DFT results

DFT (PBEsol) run on Cs₃SbO₄ (Imm2, orthorhombic) (remark: doubtful) finished: hole mass (harmonic mean over directions) = 3.552 m_e
rev-vdW-DF2 run on ZrS₃ (P2₁/m, monoclinic), -2.25% [001] uniaxial strain, lateral dimensions fixed finished: hole mass (harmonic mean over directions) = 0.662 m_e, energy relative to the unstrained cell = 2.111 meV/atom, uniaxial stress, positive in tension = -1.363 GPa [measured: unstrained ZrS3 (P21/m): hole mass = 0.49 m_e (along a, nano-ARPES)]
TASK run on SnHf₄S₉Se (P3m1, trigonal), at a pressure of 4 GPa finished: hole mass (harmonic mean over directions) = 0.360 m_e
revTPSS run on Cd3AsCl3 (Pm) finished: hole mass (harmonic mean over directions) = 0.277 m_e
TASK run on Cu₂SrSiTe₄ (I222, orthorhombic) (remark: doubtful: the gap is so narrow that the bands may be inverted) finished: hole mass (harmonic mean over directions) = 0.343 m_e
r²SCAN+D4 run on C18H16O4S2 (P21/c), at 4 GPa finished: hole mass (harmonic mean over directions) = 2.005 m_e
r²SCAN+D3(BJ) run on Sc₂Si₄O₁₁ (P-1, triclinic) (remark: doubtful) finished: hole mass (harmonic mean over directions) = 5.668 m_e
rev-vdW-DF2 run on CdSn₂O₃ (Pmn2₁, orthorhombic) finished: hole mass (harmonic mean over directions) = 0.491 m_e
r²SCAN+D3(BJ) run on As₂S₃ (P-1, triclinic), (001) in-plane biaxial strain of +1% finished: hole mass (harmonic mean over directions) = 1.312 m_e, energy relative to the unstrained cell = 0.814 meV/atom, mean in-plane stress, positive in tension = 0.586 GPa
DFT (LDA) run on Ga₂BeTe₄ (I-4, tetragonal), +2% equibiaxial strain in (001), other strain components zero finished: hole mass (harmonic mean over directions) = 0.235 m_e
r²SCAN+D3(BJ) run on C10H4Cl2N2S (P-1), at 1.5 GPa (remark: doubtful) finished: hole mass (harmonic mean over directions) = 1.280 m_e
r²SCAN+rVV10 run on CuFeBr2I2 (P1), -1% biaxial strain in the (001) plane (remark: doubtful) finished: hole mass (harmonic mean over directions) = 1.485 m_e
GLLB-SC run on SnBrCl (Cmmm, orthorhombic) finished: hole mass (harmonic mean over directions) = 0.717 m_e
r²SCAN+D3(BJ) run on C12H16CdN2O8 (C2/m) (remark: doubtful) finished: hole mass (harmonic mean over directions) = 4.334 m_e
mBEEF run on Cd₇Se₃Te₄ (R3m, rhombohedral) finished: hole mass (harmonic mean over directions) = 0.280 m_e
rVV10 run on C₂H₈N₂ (P2₁/c, monoclinic), at a pressure of 2 GPa (remark: doubtful) finished: hole mass (harmonic mean over directions) = 1.081 m_e
GFN1-xTB (tight binding) run on ZnAg₂Cl₄ (Aem2, orthorhombic) (remark: doubtful) finished: hole mass (harmonic mean over directions) = 5.456 m_e
rSCAN run on TiHfPb₂O₆ (P4/mmm, tetragonal) finished: hole mass (harmonic mean over directions) = 0.468 m_e
DFT (LDA) run on Al4GaAs5 (I-4) finished: hole mass (harmonic mean over directions) = 0.193 m_e
DFT (PBEsol) run on BaIn₂CaCl₆ (R3, rhombohedral) finished: hole mass (harmonic mean over directions) = 3.290 m_e
DFT (LDA) run on KCsTeSe (P3m1, trigonal), uniaxial strain ∥ [11-20]: -1.2% (remark: doubtful) finished: hole mass (harmonic mean over directions) = 1.287 m_e
DFT (r2SCAN) run on delafossite ScCuO2 (R-3m), +1.5% biaxial strain in the (0001) plane (remark: doubtful) finished: hole mass (harmonic mean over directions) = 1.018 m_e
DFT (r2SCAN) run on Zr₂SrBaO₆ (I-42m, tetragonal) (remark: doubtful) finished: hole mass (harmonic mean over directions) = 2.441 m_e
DFT (r2SCAN) run on Be₂Hg₂MgS₅ (I-4m2, tetragonal) finished: hole mass (harmonic mean over directions) = 0.498 m_e